Simulation summary

Crystal  Space group  expt.  Method  Remark  Result
HfSi5N8  I-4  -  GGA-PBE  doubtful  harmonic mean of the directional hole effective masses 1.923 m0
Al4NPAs2  I-4  -  r²SCAN  -  calculated smallest valence-to-conduction band gap at the same k-point 1.328 eV
Bi2S3  Pnma  electron mass = 0.76 m_e (polycrystal, 3.4e+19 carriers per cm³, 295 K)  LDA  -  effective mass of electrons 0.41 m0
LiLaNi2F8  I422  -  PBE+U  -  largest local spin magnetic moment μ_spin 1.840 Bohr magnetons